Simulation summary

When Cs2Mo3O10 in No. 15 (temperature: 300) is calculated with Boltzmann equation in r²SCAN, the average phonon linewidth-to-frequency ratio at 300 K from the Boltzmann transport equation with r2SCAN is 26.0 %.

When HP-LaPdSn is calculated with PBEsol, the phonon-limited resistivity along the most conductive direction at 300 K is 30.27 micro-ohm cm, the resistivity anisotropy ρ_max/ρ_min is 2.06, the phonon-limited electrical resistivity at 77 K from the Ziman formula is 9.39 micro-ohm cm, the phonon-limited temperature coefficient of resistivity α (300 K) is 0.34 % per K, the Drude scattering time τ at 300 K is 25.1 fs and the Drude plasma frequency ωp from PBEsol is 2.06 eV.

We ran r²SCAN+rVV10 on RaBaSb in I4/mmm and found that its average volume per atom is 45 Å³ per atom.

When ZrSiTe in No. 187 is calculated with r²SCAN+rVV10, the average volume per atom is 25 Å³ per atom. Experiment gives ZrSiTe (P4/nmm) a volume of 21.66 Å³/atom (295 K, diffraction).

When KSnAs in No. 186 is calculated with r²SCAN+rVV10, the mean effective mass m* of the heavier charge carrier is 0.41 m0.

When LiCa2CuP2 in Pnma is calculated with HSE06, the calculated minimum vertical gap between the valence and conduction bands is 1.37 eV.

When Cs2Sn2O3 in No. 199 is calculated with r²SCAN+rVV10, the enthalpy of formation is -1.6 eV per atom.

When Na2BaAs2 in No. 139 is calculated with r2SCAN, the mass per unit volume is 4.09 g/cm^3, the energy relative to the most stable decomposition products is 14 meV per atom, the E_coh per atom is 2.83 eV per atom and the total DOS at the Fermi energy is 0.03 per eV per atom.